Calculated properties

| compound | symmetry | system | method | work function Φ [eV] | experimental value |
|---|---|---|---|---|---|
| cubic Nb | Im-3m | (110) face, outermost layer Nb, subsurface Nb | r2SCAN | 4.58 | work function = 4.63 eV ((110) face) |
| tetragonal MgMnRh4Ga2 | P4/mmm | (101) face, outermost layer half a layer of MgMn, subsurface 2 Rh | r2SCAN | 3.87 | - |
| rhombohedral MoB3 | R-3m | (0001) face, outermost layer 3 B, subsurface Mo | r2SCAN | 6.14 | - |
| B2 YZn | Pm-3m | (100) face, outermost layer Zn, subsurface Y | r2SCAN | 4.26 | - |
| Ir6Sn5B2 | P-62m | (10-11) surface, ending in half a plane of Sn over Ir | r2SCAN | 4.69 | - |
| TaNi3Pt4 | I4/mmm | (114) surface, ending in TaNi3Pt4 over TaNi3Pt4 | r2SCAN | 5.09 | - |
| ScHfN2 | P4/mmm | (001) surface, ending in ScN over HfN | r2SCAN | 1.93 | - |
| rhombohedral Mg13Ir3 | R-3c | (01-12) face, outermost layer half a layer of Mg, subsurface 2 Mg | r2SCAN | 3.16 | - |
| Rb2SbBr6 | Fm-3m | (331) surface, ending in 2 Br (out of RbBr3) over RbBr (out of RbBr3) and Sb | r2SCAN+rVV10 | 5.61 | - |
| monoclinic Zr8C3N2 | C2/m | (110) face, outermost layer 2 Zr, subsurface CN | r2SCAN | 3.17 | - |
| NbO-type WN | - | (100) face, outermost layer W2N, subsurface WN2 | r2SCAN | 3.38 | WN (phase not stated): work function = 5 eV (capacitor top electrode material) |
| CaW2O6 | Pmn21 | (100) surface, ending in CaO2 over 2 O | r2SCAN | 2.85 | - |